Crystal & Space group & System & Functional & Remark & Result & expt. \\
\hline
MnGa2Al6 & P-62c & - & PET-OMat-S (machine-learned potential) & doubtful: it relaxed to a cell whose proportions differ from the given one's by over 8% & ΔHf 0.0 eV atom⁻¹ & - \\
GeI₃ & R3̄ & - & GW (G0W0 from r2SCAN) & - & calculated Eg^dir 4.070 eV & - \\
Mn₃Co₄Al & Cmmm & ordered Cmmm structure with 42% unlike-atom pairs & PBEsol & - & magnetization M 1.5 μB/atom & - \\
Pu₂SOBr₂ & P4̄m2 & - & PBEsol & - & ΔHf -1.7 eV atom⁻¹ & - \\
Al₄CO₄ & Cmc2₁ & +0.5% [100] uniaxial strain & r2SCAN & - & mean atomic volume 12 A^3/atom & unstrained Al4CO4 (Cmc21): volume 12.46 Å³/atom (diffraction) \\
BI₃ & P6₃/m & under 8 GPa pressure & optB86b-vdW & - & hole effective mass (harmonic mean over directions) 0.517 mₑ & - \\
Cu₄SrCS & P6̄m2 & - & r2SCAN & - & mean atomic volume 17 A^3/atom & - \\
TlYbF₃ & Pm3̄m & - & SevenNet-l3i5 (machine-learned potential) & - & mean atomic volume 18 A^3/atom & - \\